Computed values

| compound | space group | case | theory | result | expt. |
|---|---|---|---|---|---|
| laitakarite (Bi<sub>4</sub>Se<sub>3</sub>) | - | - | PBE+D3(BJ) | a 4.282 Å; c-axis length 39.41 Å | a = 4.27, c = 40 Å (diffraction) |
| 3R-CuInO<sub>2</sub> | - | - | PBE | a 3.360 Å; c-axis length 17.47 Å; theoretical density 6.138 g/cm³; average distance from each atom to its closest neighbor 1.938 Å; shortest nearest-neighbor distance 1.846 Å | a = 3.29, c = 17.39 Å (3-layer polytype, powder) |
| TiSnO<sub>4</sub> | Pmn2<sub>1</sub> | - | PBEsol | a 3.077 Å; lattice parameter b 9.392 Å; c-axis length 4.685 Å | - |
| LuAl<sub>3</sub>O<sub>6</sub> | R3 | - | r2SCAN | a 4.994 Å; c-axis length 13.22 Å | - |
| In<sub>3</sub>AlSb<sub>3</sub>As | Pmmm | - | PBE | a 4.053 Å; lattice parameter b 5.886 Å; c-axis length 8.893 Å | - |
| Re<sub>2</sub>B | I4/mcm | Fe<sub>Re</sub> center, 1 out of 16 | LDA | a 5.454 Å; c-axis length 4.511 Å; mean distance between the dopant and its 15 nearest neighbours 2.625 Å; change in cell volume per atom -1.486 % | - |
| TiNbCo4 | F-43m | Ta substituting for Nb, 1 in 4 | PBE | a 6.681 Å; mean distance between the dopant and its 16 nearest neighbours 2.799 Å; change in cell volume per atom -0.025 % | - |
| hcp Ni | P6<sub>3</sub>/mmc | - | PBEsol | a 2.444 Å; c-axis length 4.020 Å | a = 2.495, c = 4.088 Å (α, hcp, 298 K) |
| LaYAl2O6 | Imm2 | Sc substituting for La, 1 in 4 | PBEsol | a 5.256 Å; lattice parameter b 7.461 Å; c-axis length 5.280 Å; mean distance between the dopant and its 12 nearest neighbours 2.593 Å; change in cell volume per atom -1.441 % | - |
| Ga<sub>3</sub>AlAs<sub>4</sub> | Amm2 | Be<sub>Al</sub> center, 1 out of 4 | PBE | a 4.049 Å; lattice parameter b 8.105 Å; c-axis length 11.42 Å; mean distance between the dopant and its 4 nearest neighbours 2.300 Å; change in cell volume per atom -1.880 % | - |
| silver subfluoride (Ag<sub>2</sub>F) | P-3m1 | - | PBE | a 3.046 Å; c-axis length 5.790 Å; theoretical density 8.379 g/cm³; average distance from each atom to its closest neighbor 2.505 Å; shortest nearest-neighbor distance 2.505 Å | a = 2.977, c = 5.688 Å (diffraction), density 8.57 g/cm³ |
| Ti<sub>4</sub>Co<sub>7</sub>Ge<sub>6</sub> | Im-3m | - | LDA | a 7.487 Å | - |
| In<sub>2</sub>GaAl<sub>2</sub>P<sub>5</sub> | Cm | - | PBE | a 13.30 Å; lattice parameter b 4.015 Å; c-axis length 9.842 Å | - |
| pyrochlore La2Ti2O7 | Fd-3m | - | PBE | a 10.48 Å | - |
| YHO<sub>2</sub> | Pmn2<sub>1</sub> | - | PBE | a 3.508 Å; lattice parameter b 4.873 Å; c-axis length 5.494 Å; theoretical density 4.311 g/cm³; average distance from each atom to its closest neighbor 1.484 Å; mean interatomic distance between yttrium and its 6 nearest neighbouring atoms 2.309 Å | - |
| In<sub>4</sub>TeSe<sub>2</sub>S | P3m1 | Sb<sub>Se</sub> center (site 2 of 2), 1 out of 8 | PBE+D3(BJ) | a 4.117 Å; c-axis length 16.69 Å; mean distance between the dopant and its 3 nearest neighbours 2.770 Å; change in cell volume per atom 1.052 % | - |